Calculated properties

DFT (r2SCAN) predicts that CN3Ta4 (space group Pm-3m) has a mass density of 15.04 g cm⁻³, an energy relative to the most stable decomposition products of 284 meV atom⁻¹, an atomisation energy per atom of 7.63 eV atom⁻¹ and a density of states at the Fermi level of 0.39 per eV per atom.
r2SCAN+rVV10 gives FeNi2Pt (space group P4_2/mmc) a net magnetic moment μ of 1.32 μB/atom.
DFT (r2SCAN) predicts that Cu2MgO4Ti (space group P2/m) (nonmagnetic calculation) has a G of 57 GPa and a Young's modulus of 153 GPa.
r2SCAN+rVV10 predicts that LaOSe2V (space group C2/m) has an average volume per atom of 19.2 Å3/atom. Experimentally, it has a volume of 19.20 Å³/atom (293 K, diffraction).
r2SCAN+rVV10 gives Br4ClCsSn2 (space group I4/mcm) a net magnetic moment μ of 0.00 μB/atom.
DFT (r2SCAN) predicts that In3Mg5Tm (space group Amm2) has an average volume per atom of 23.4 Å3/atom.
DFT (r2SCAN) predicts that calcium lanthanum sulphide (space group Cmc2_1) has a calculated VBM–CBM gap of 1.89 eV. As measured, CaLa2S4 (Th3P4 type, I-43d) has a band gap of 2.7 eV (powder).
DFT (r2SCAN) gives CuEuP2Rh (space group P4/nmm) a formation energy per atom of -0.92 eV atom⁻¹.